WC run on 2H-aluminium nitride finished: reciprocal of the direction-averaged inverse hole effective mass = 0.659 m_0
optB88-vdW run on tetragonal Ga2ScN3 (#119) finished: effective mass of electrons = 0.24 m_0
DFT (r2SCAN) run on cubic scandium(III) bromide (#221) (remark: doubtful) finished: reciprocal of the direction-averaged inverse hole effective mass = 1.321 m_0
DFT (LDA) run on tetragonal germanium disulphide (#122), in the GeSe2 lattice (remark: doubtful: it relaxed to a cell whose proportions differ from the given one's by over 8%) finished: effective mass of electrons = 0.42 m_0
SCAN run on cubic rubidium iodide (#221), in the CsI lattice finished: reciprocal of the direction-averaged inverse hole effective mass = 1.099 m_0
GW (G0W0 from PBE) run on β-caesium chloride finished: computed VBM–CBM gap = 7.58 eV; vs measured: CsCl (Pm-3m): band gap 8.2 eV
DFT-PBEsol run on cubic CsCdCl3 (Pm-3m), at 1.5 GPa (remark: without LO-TO splitting) finished: highest phonon wavenumber at q = 0 (without LO–TO splitting) = 261 1/cm
DFT-PBEsol run on cubic ScAu2Al (#225), in the ScAu2In lattice finished: computed VBM–CBM gap = 0.00 eV; vs measured: unstrained ScAu2Al (Fm-3m): band gap 0 eV (a metal, no gap)